Calculated properties

According to DFT (PBE), Fe substituting for Mn in β-Mn2V2O7 [C2/m] (1 in 6) (remark: not the ground state) has a lattice constant a of 6.409 Å, a lattice constant b of 8.730 Å, a lattice constant c of 5.048 Å, a mean distance from the doped site to its 6 nearest neighbours of 2.103 Å and a change in volume per atom of -0.555 %.
According to DFT (PBE), the (101) face of cobalt platinum silicide (CoPtSi4) [P4/mmm] (12.8 Å film) has a work function of 4.89 eV.
At the PBE+D3(BJ) level, LaYC2I2 [Cm] shows a lattice constant a of 7.388 Å, a lattice constant b of 3.969 Å, a lattice constant c of 10.55 Å, a density of 5.441 g/cm³, a mean distance to the nearest neighbour of 2.301 Å and a β of the conventional cell of 93.52 °.
According to DFT (PBEsol), the (110) face of barium sulfide (Ba2S3) [I41md] (4.3 Å film) has an electron affinity of 2.63 eV.
At the DFT (PBE) level, the (010) face of scandium titanium nitride (ScTiN2) [Pmmn] (6.6 Å film) shows a surface energy of 1.16 J/m².
According to DFT (PBE), the (10-10) face of CdI2-type palladium ditelluride (17.7 Å film) has a mean distance to the nearest neighbour of 2.693 Å, a distance between the film's outermost nuclei of 16.52 Å and a shortest distance between two atoms of 2.682 Å.
As measured, RbCl (Fm-3m) has a volume of 35.63 Å³/atom (diffraction). At the PET-OMat-S+D3(BJ) (machine-learned potential) level, rock-salt rubidium chloride shows a volume of 35.8 Å³ per atom.
At the DFT (PBEsol) level, neutral In_i in ScInSi2O7 [C2] (33-atom cell) shows a net spin moment of the cell of 1 μB and a largest spin moment on one atom of 0.168 μB.
In the lab, TiO2 (P42/mnm) shows an ionisation energy of 7.36 eV (single crystal, (001) face, photoelectron spectroscopy). According to r2SCAN meta-GGA, the (001) face of titanium dioxide-II [Pbcn] (7.3 Å film) has an ionization potential of 6.96 eV.
In experiments on LiF (Fm-3m), the electron affinity is 1 eV (nanostructure, 15 nm nanocrystalline film on Si(001), not epitaxial, (e). At the DFT (PBE) level, the (001) face of rock-salt lithium fluoride (5.9 Å film) shows an electron affinity of 0.77 eV.
At the DFT (PBE) level, neutral In_i in sodium strontium indium phosphide (NaSrIn3P4) [P-43m] (36-atom cell) shows a largest shift of a host atom of 1.639 Å.
According to DFT (PBEsol), neutral Ta_i in titanium tantalum carbide (TiTaC) [Imma] (24-atom cell, from the pure elements) has a defect formation energy of 8.05 eV.
According to PBE0, a neutral Se vacancy (3-fold site) in laitakarite (Bi4Se3) [R-3m] (28-atom cell) has a theoretical widest gap near the Fermi level of 0.639 eV and a theoretical gap between filled and empty levels of 0.639 eV.
At the PBE+D4 level, neutral V_Se in silver selenide (AgSe) [F-43m] (32-atom cell) shows a density of states within about 0.4 eV of the Fermi level of 0.770 states/eV per atom.
According to DFT (PBE), the (010) face of Pt2GeSi [P21/m] (5.5 Å film) has a density of states within about 0.2 eV of the Fermi level of 0.492 states/eV per atom.
According to LAK, Ge_Ga in scandium gallium nitride (ScGaN2) [R-3m] (1 in 7) (remark: doubtful) has a net spin moment of the cell of 0.340 μB and a largest spin moment on one atom of 0.037 μB.
At the DFT (PBE) level, the (11-20) face of Pd-In-Sn compound PdInSn2 [P-3m1] (4.5 Å film) shows a work function of 4.37 eV.
As measured, SiO2 (amorphous) has an electron affinity of 0.9 eV (300 K, approximate). At the MS2 level, the (100) surface of alpha-cristobalite SiO2 [P41212] (10.1 Å film) shows an electron affinity of 4.10 eV.
According to AM05, cobalt ruthenium nickel silicide (CoRuNi3Si10) [Imm2] (remark: doubtful: it includes the strain energy of another functional's geometry) has an energy of formation of -0.52 eV per atom.
According to DFT (PBE), the (101) face of Ta-Co compound Ta2Co [I4/mcm] (9.7 Å film) has a surface energy of 2.78 J/m².
At the DFT (PBE) level, neutral V_Cu in Pd-Ag-Cu compound PdAgCu2 [P4/mmm] (32-atom cell) shows a density of states within about 0.4 eV of the Fermi level of 0.313 states/eV per atom.
According to r2SCAN+SOC, the (110) face of hafnium zirconium carbide (HfZrC2) [P4/mmm] (7.0 Å film) has a work function of 3.73 eV.
According to PBE+D3(BJ), a sheet of Pt3S2Se4 [C2/m] (1 layer) has a cleavage energy of 0.60 J/m².
Experiment gives TiTe2 (P-3m1) a formation enthalpy of -50.9 kcal/mol. According to MACE-MPA-0 (machine-learned potential), CdI2-type titanium ditelluride (remark: doubtful: it includes the strain energy of another functional's geometry) has an energy of formation of -0.72 eV per atom.